Computed values

Formula & Space group & Case & Theory & Remark & Result & experimental value \\
\hline
Sn0.625Mn0.375S & Pnma & random alloy & r2SCAN+rVV10 & The cell didn't keep the structure that is given, since its atoms moved up to 1.2 Å from their sites and it was strained by 8%, so its values are those of a distorted form & mean absolute spin magnetic moment within Mn atomic spheres 4.20 Bohr magnetons & - \\
Cu3Al & P4/mmm & (110) surface, ending in half a plane of Cu over CuAl & r²SCAN & - & direction-averaged surface stress (tensile positive) 2.0 N/m & - \\
Mg8B5N10I & Imma & B on the N site, site 16j at 0.14 0.12 0.1 & HSE & - & transition level ε(+4/+3) measured from the VBM 0.57 eV; transition level ε(+4/+3) measured down from the CBM 3.36 eV; transition level ε(+1/0) measured from the VBM 2.02 eV; transition level ε(+1/0) measured down from the CBM 1.92 eV; transition level ε(0/-1) measured from the VBM 2.89 eV; transition level ε(0/-1) measured down from the CBM 1.04 eV & - \\
ordered Hf0.5Zr0.5O2 & Pc & Sr–Y complex (Sr_Hf–Y_Zr), an ordered alloy & HSE & - & transition level ε(-1/-3) measured from the VBM 1.36 eV; transition level ε(-1/-3) measured down from the CBM 4.22 eV & - \\
(001) Ba3Bi2Se6 surface & C2/m & half a plane of Se termination above Bi & r2SCAN+rVV10 & - & surface energy γ 0.52 J/m² & - \\
quartz (silica) & P3_221 & As–Ga complex (As_Si–Ga_Si) & r²SCAN & - & metastable transition level ε(0/-1) measured from the VBM 4.59 eV; metastable transition level ε(-1/-2) measured from the VBM 4.53 eV & - \\
Bi0.75Eu0.25VO4 & I4_1/amd & random alloy & r²SCAN & - & formation energy -2.33 eV/atom & - \\
NaMn3Br8 & C2/m & - & r2SCAN+U+rVV10 & - & layer exfoliation energy 12.6 meV/Å²; exfoliation energy E_exf 55 meV per atom; monolayer DOS at EF 0.46 per eV per atom; single-layer work function Φ 6.88 eV & - \\
(100) La5Au2 surface & C2/c & La termination above Au & r²SCAN & - & surface energy γ 0.86 J/m² & - \\
SrTiO3 (STO) & P4mm & (100) slab, half a plane of TiO2 termination above SrO, from the bulk band edges & HSE & - & VBM depth below vacuum 6.42 eV & SrTiO3 (cubic perovskite, Pm-3m): ionisation energy = 7.5 eV ((001) face, photoelectron spectroscopy) \\
ordered Cd0.25Zn0.75Se & Amm2 & Al-on-Zn substitution, site 4e at 0.5 0.25 0.25 & DD-RSH-CAM & - & transition level ε(+1/0) measured from the VBM 2.59 eV; transition level ε(+1/0) measured down from the CBM 0.02 eV & - \\
Mg2CdO3 & P-3m1 & - & r²SCAN & - & nearest-neighbour bond length d(Mg–O) 2.12 angstrom; nearest-neighbour bond length d(Cd–O) 2.32 angstrom & - \\